Simulation summary

crystal; method; atomic volume [Å³/atom]; observed
wurtz-stannite copper zinc silicon sulfide; RPBE; 19.1; volume = 18.26 Å³/atom (296 K, diffraction)